First-principles data

Formula  Symmetry  measured  Method  Remark  Result
tetragonal Rh₅V₄As₅  I4̄, No. 82  -  HSE06  -  calculated minimum vertical gap between the valence and conduction bands 1.56 eV; calculated fundamental gap including spin–orbit effects 1.34 eV
cubic Ir₆Bi₄O₁₉  I23, No. 197  -  HSE06  -  calculated minimum vertical gap between the valence and conduction bands 0.69 eV
rhombohedral Cs₄GeBr₆  R3̄c, No. 167  -  HSE06  -  calculated minimum vertical gap between the valence and conduction bands 4.34 eV; calculated fundamental gap including spin–orbit effects 4.31 eV
cubic PtCeRa₂O₆  Fm3̄m, No. 225  -  r2SCAN  -  calculated minimum vertical gap between the valence and conduction bands 1.58 eV; calculated fundamental gap including spin–orbit effects 1.32 eV
K4HgP2  R-3m  -  r²SCAN+rVV10  -  calculated minimum vertical gap between the valence and conduction bands 1.36 eV; calculated fundamental gap including spin–orbit effects 1.29 eV
witherite (BaCO3)  Pnma  -  GW (G₀W₀@r²SCAN)  -  calculated minimum vertical gap between the valence and conduction bands 7.77 eV; Z factor at the valence band edge 0.80; Z factor at the conduction band edge 0.86; calculated fundamental gap including spin–orbit effects 7.77 eV; calculated lowest direct bandgap including spin-orbit interaction 7.77 eV
CsRb2MnO4  I-42m  -  HSE06  -  calculated minimum vertical gap between the valence and conduction bands 3.86 eV
Ag2GeP2  I-42d  -  HSE06  -  calculated minimum vertical gap between the valence and conduction bands 0.19 eV; calculated fundamental gap including spin–orbit effects 0.18 eV; calculated lowest direct bandgap including spin-orbit interaction 0.18 eV
monoclinic Au₃Rb₃Cl₈  C2/c, No. 15  -  HSE06  -  calculated minimum vertical gap between the valence and conduction bands 0.99 eV; calculated fundamental gap including spin–orbit effects 0.95 eV; calculated lowest direct bandgap including spin-orbit interaction 0.95 eV
orthorhombic GaNa₃P₂  Ibam, No. 72  -  HSE06  -  calculated minimum vertical gap between the valence and conduction bands 1.98 eV; calculated fundamental gap including spin–orbit effects 1.84 eV
monoclinic Ca₂VO₇As  Cm, No. 8  -  HSE06  -  calculated minimum vertical gap between the valence and conduction bands 5.38 eV; calculated fundamental gap including spin–orbit effects 5.28 eV
orthorhombic HgCeRbSe₃  Cmcm, No. 63  -  HSE06  -  calculated minimum vertical gap between the valence and conduction bands 2.29 eV
RbCe(SO4)2·H2O  P21/c  -  HSE06  -  calculated minimum vertical gap between the valence and conduction bands 4.80 eV
monoclinic GaCsS₃  P2₁/c, No. 14  optical gap 2.78 eV (at an unstated temperature, by diffuse reflectance spectroscopy, on a powder), band gap 2.78 eV (powder, optical absorption edge)  HSE06  -  calculated minimum vertical gap between the valence and conduction bands 3.71 eV; calculated fundamental gap including spin–orbit effects 3.66 eV
monoclinic YLi₃Br₆  C2/c, No. 15  -  HSE06  -  calculated minimum vertical gap between the valence and conduction bands 5.39 eV; calculated fundamental gap including spin–orbit effects 5.13 eV; calculated lowest direct bandgap including spin-orbit interaction 5.33 eV
cubic HgMg₃Te₄  P4̄3m, No. 215  -  HSE06  -  calculated minimum vertical gap between the valence and conduction bands 1.99 eV; calculated fundamental gap including spin–orbit effects 1.70 eV; calculated lowest direct bandgap including spin-orbit interaction 1.70 eV
monoclinic PaBeCsS₄  P2₁/m, No. 11  -  HSE06  -  calculated minimum vertical gap between the valence and conduction bands 2.05 eV; calculated fundamental gap including spin–orbit effects 1.85 eV; calculated lowest direct bandgap including spin-orbit interaction 1.85 eV
monoclinic VNa₂Cs₃F₉  C2/m, No. 12  -  r²SCAN+U  -  calculated minimum vertical gap between the valence and conduction bands 1.48 eV
K2Mn3Te4  Ibam  -  HSE06  -  calculated minimum vertical gap between the valence and conduction bands 2.69 eV; calculated fundamental gap including spin–orbit effects 2.54 eV
rhombohedral KIO₃  R3, No. 146  KIO3 (P1): optical gap 4.02 eV (single crystal, 298 K, optical absorption edge)  HSE06  -  calculated minimum vertical gap between the valence and conduction bands 4.13 eV; calculated fundamental gap including spin–orbit effects 3.90 eV; calculated lowest direct bandgap including spin-orbit interaction 3.90 eV
tetragonal Mg₂KRb₂H₇  I4/mmm, No. 139  -  HSE06  -  calculated minimum vertical gap between the valence and conduction bands 4.63 eV; calculated fundamental gap including spin–orbit effects 4.41 eV
rhombohedral ZnK₂Rb₂Sb₂  R3̄m, No. 166  -  HSE06  -  calculated minimum vertical gap between the valence and conduction bands 1.61 eV; calculated fundamental gap including spin–orbit effects 1.44 eV; calculated lowest direct bandgap including spin-orbit interaction 1.44 eV
trigonal Cr₂CsCl₆  P3̄1m, No. 162  -  HSE06  -  calculated minimum vertical gap between the valence and conduction bands 0.55 eV
Ba3MnSb2O9  P-3m1  -  HSE06  -  calculated minimum vertical gap between the valence and conduction bands 0.95 eV; calculated fundamental gap including spin–orbit effects 0.72 eV
BSCCO-2212 (Cu₂Bi₂CaSr₂O₈)  Ccc2, No. 37  -  HSE06  -  calculated minimum vertical gap between the valence and conduction bands 1.46 eV
trigonal TbCaKBr₆  P3̄1c, No. 163  -  HSE06  4f levels left out  calculated minimum vertical gap between the valence and conduction bands 5.74 eV
monoclinic MoErO₄Cl  C2/m, No. 12  -  HSE06  4f levels left out  calculated minimum vertical gap between the valence and conduction bands 4.13 eV
triclinic MnNa₆F₁₂  P1̄, No. 2  -  HSE06  -  calculated minimum vertical gap between the valence and conduction bands 2.18 eV
monoclinic Pm₂BaF₈  C2/m, No. 12  -  HSE06  4f levels left out  calculated minimum vertical gap between the valence and conduction bands 9.24 eV
tetragonal BiAgOS  P4/nmm, No. 129  band gap 1.5 eV (tetragonal ZrSiCuAs type, powder, diffuse reflectance UV-Vis)  HSE06  -  calculated minimum vertical gap between the valence and conduction bands 1.70 eV; calculated fundamental gap including spin–orbit effects 1.12 eV; calculated lowest direct bandgap including spin-orbit interaction 1.43 eV
monoclinic ULiK₂Te₄  P2/m, No. 10  -  HSE06  -  calculated minimum vertical gap between the valence and conduction bands 1.07 eV
Ce(NH3)6(BH4)3  P21212  -  r²SCAN+rVV10  -  calculated minimum vertical gap between the valence and conduction bands 1.09 eV